How well do first-principles methods describe Cs2HPO4·2H2O (P21/c)?

Volume
- expt.: 13.44 Å³/atom (100 K, diffraction)
- calculated, r²SCAN: 13.62 Å³/atom